SrZnO2 (Pnma): theory against experiment

Volume. Calculations give 13.61 Å³/atom with r²SCAN+D3(BJ)-ATM, 13.57 Å³/atom with r²SCAN+rVV10, 13.83 Å³/atom with SevenNet-0+D3(BJ) (machine-learned potential), 13.79 Å³/atom with PBE0, 13.62 Å³/atom with r²SCAN+D4, 13.8 Å³/atom with DFT-HSE06, 13.53 Å³/atom with PET-OMAD-S (machine-learned potential), 12.59 Å³/atom with DFT (LDA), 13.93 Å³/atom with rigid-ion Morse (force field), 13.86 Å³/atom with PET-OMat-S+D3(BJ) (machine-learned potential), 14.28 Å³/atom with PET-OMat-S (machine-learned potential), 13.52 Å³/atom with DFT-PBEsol, 14.2 Å³/atom with DFT-PBE and 13.75 Å³/atom with DFT-r2SCAN. Experiment gives 13.90 Å³/atom (diffraction).